Simulation summary

Q: What does PET-OMat-S (machine-learned potential) give for Sc2ZrZnN (P4/mmm)?
A: The shear modulus (Hill average) is 84.98 GPa, the Young's modulus (Hill average) is 204.7 GPa, the elastic constant C11 is 229.4 GPa, the elastic constant C12 is 53.77 GPa, the elastic constant C13 is 47.07 GPa and the elastic constant C33 is 286.8 GPa.

Task: estimate the PET-MAD-S 1.6 (machine-learned potential) result for ε-tantalum(III) nitride (No. 189) (at p = 2 GPa).
Answer: volume 11.4 Å³ per atom
When TaN (P-62m) at ambient pressure is measured, the volume is 11.34 Å³/atom (diffraction).

Q: What does SevenNet-0 (machine-learned potential) give for Mg2CdZnS4 (No. 8)?
A: The shear modulus (Hill average) is 21.25 GPa, the Young's modulus (Hill average) is 56.62 GPa, the highest zone-centre vibration of the computed cell is 313.2 cm⁻¹, the Poisson's ratio (Hill average) is 0.332, the longitudinal speed of sound in a polycrystal is 5.157 km/s and the transverse speed of sound in a polycrystal is 2.584 km/s.

Q: What does HSE06 give for CuPtAgAl (No. 216)?
A: The density of states within about 0.2 eV of the Fermi level is 0.259 states/eV per atom and the mean Fermi velocity is 13.07 10⁵ m/s.

Task: estimate the HSE06 result for KMg4SbBi2 (No. 123) (+2.4% [001] uniaxial strain, lateral dimensions fixed).
Answer: theoretical smallest direct gap 1.350 eV, energy relative to the unstrained cell 1.864 meV/atom and uniaxial stress, positive in tension 0.760 GPa

Q: What does PBEsol+DMFT give for SrCo3Ga2 (No. 191)?
A: The largest lasting moment of a d shell in the paramagnet is 0.549 μB, the largest instantaneous moment of a d shell is 1.451 μB and the mass enhancement of the quasiparticles is 2.250.

Task: estimate the PBEsol result for SrAl2HfO6 (No. 146).
Answer: bulk modulus 166 GPa

Task: estimate the SevenNet-0 (machine-learned potential) result for Al3BSbAs3 (No. 38).
Answer: shear modulus (Hill average) 30.25 GPa, Young's modulus (Hill average) 79.22 GPa, highest zone-centre vibration of the computed cell 523.3 cm⁻¹, energy of mixing from Al3BSb4 and Al3BAs4 in the Amm2 structure -44.22 meV/atom, Poisson's ratio (Hill average) 0.309 and Vickers hardness (empirical estimate) 4.568 GPa

Q: What does SevenNet-l3i5 (machine-learned potential) give for MgVGe (No. 129)?
A: The lowest optical phonon at the zone centre (negative if imaginary) is 86.63 cm⁻¹.

Task: estimate the HSE06 result for FrFeF6 (No. 148).
Answer: largest spin moment on one atom 2.627 μB

Q: What does PBEsol give for Au5Sn2 (No. 123)?
A: The elastic constant C33 is 130.1 GPa, the elastic constant C44 is 29.42 GPa, the Poisson's ratio (Hill average) is 0.421, the longitudinal speed of sound in a polycrystal is 3.060 km/s, the transverse speed of sound in a polycrystal is 1.129 km/s and the elastic Debye temperature is 140.8 K.

Task: estimate the MS2 result for Co2ZnGe (Cmmm).
Answer: density of states within about 0.4 eV of the Fermi level 0.599 states/eV per atom